KLi2Sb [R-3m]
functional: LDA
atomic volume: 25.3 Å³/atom

W3Mo [Pmm2]
functional: HSE06
atomic volume: 15.9 Å³/atom

rhombohedral NaAgYInI6 [R3, #146], (0001) biaxial strain, ε = -1%
functional: PET-MAD-S 1.6 (machine-learned potential)
atomic volume: 39.1 Å³/atom

rhombohedral LaNiZnAl [R3m, #160]
functional: PBEsol
atomic volume: 19.4 Å³/atom

monoclinic ordered PtSSe0.5Te0.5 [Pm, #6]
functional: r2SCAN+rVV10
atomic volume: 20.4 Å³/atom

Hf4RhIn [P4/mmm]
functional: vdW-DF3-opt2
atomic volume: 20.1 Å³/atom

tetragonal HfZrLiAg [P4mm, #99]
functional: PBEsol
atomic volume: 19.0 Å³/atom

orthorhombic CaCoOS [Cmc21, #36]
functional: HSE06
atomic volume: 17.1 Å³/atom

Cd2I3Cl3 [C2], +3% biaxial strain in the (001) plane
functional: PBEsol
remark: doubtful
atomic volume: 43.7 Å³/atom

SrCuAgSnSSe3 [P1]
functional: r²SCAN
atomic volume: 25.4 Å³/atom

rhombohedral ordered CdS0.25Se0.25Te0.5 [R3m, #160]
functional: Stillinger-Weber (force field)
atomic volume: 29.9 Å³/atom

tetragonal Tl2MnSnS4 [I-42m, #121]
functional: N12
atomic volume: 24.5 Å³/atom

LiNi2IO6 [R3]
functional: r²SCAN
atomic volume: 10.4 Å³/atom

monoclinic ordered In0.6Ga0.2Al0.2N [Cm, #8]
functional: r²SCAN
atomic volume: 13.5 Å³/atom

CdGe2 [R-3m]
functional: LDA
atomic volume: 21.4 Å³/atom

hexagonal Mn3N [P-6m2, #187]
functional: LDA
atomic volume: 8.8 Å³/atom

hexagonal magnesium boron nitride
functional: mBEEF
atomic volume: 12.3 Å³/atom
experiment: volume = 12.46 Å³/atom (diffraction)

trigonal Ti2MoVN4 [P3m1, #156]
functional: HSE06
remark: doubtful
atomic volume: 9.6 Å³/atom

hcp Ni [P63/mmc]
functional: r²SCAN
atomic volume: 10.5 Å³/atom
experiment: Ni (Fm-3m): volume = 10.94 Å³/atom (diffraction)

tetragonal ordered NaIn0.5Al0.5Se2 [I-4, #82]
functional: PBEsol+D3(BJ)
remark: doubtful: it relaxed to a cell whose proportions differ from the given one's by over 8%
atomic volume: 25.7 Å³/atom

VCu [Pm-3m]
functional: PBEsol
atomic volume: 12.4 Å³/atom

Ga3Al2P4N [R3m]
functional: r2SCAN+rVV10
atomic volume: 18.4 Å³/atom

tetragonal CdAl2Te4 [P4/nbm, #125]
functional: optPBE-vdW
atomic volume: 32.0 Å³/atom

trigonal Nb4Ta3Mo2 [P-3m1, #164]
functional: HSE06
atomic volume: 17.3 Å³/atom

YHfNi4Ga2 [P-6m2]
functional: HISS+SOC
atomic volume: 15.0 Å³/atom

monoclinic LaYTa2O8 [C2, #5]
functional: PBE0-1/3
atomic volume: 12.9 Å³/atom

cubic RbLuRuH6 [F-43m, #216]
functional: vdW-DF2
atomic volume: 12.1 Å³/atom

monoclinic Li3BrICl [Cc, #9], (100) biaxial strain, ε = -0.75%
functional: PBEsol
atomic volume: 24.9 Å³/atom

tetragonal SrYNO [P4/mmm, #123]
functional: HSE06
atomic volume: 15.8 Å³/atom

tetragonal ordered MnIn0.5Ga0.5 [P4/mmm, #123]
functional: PET-OMat-S (machine-learned potential)
atomic volume: 15.4 Å³/atom

trigonal Hf2VRh9 [P-3m1, #164]
functional: HISS
atomic volume: 14.2 Å³/atom

TaW3Ni2 [Fmm2]
functional: PBEsol
atomic volume: 14.2 Å³/atom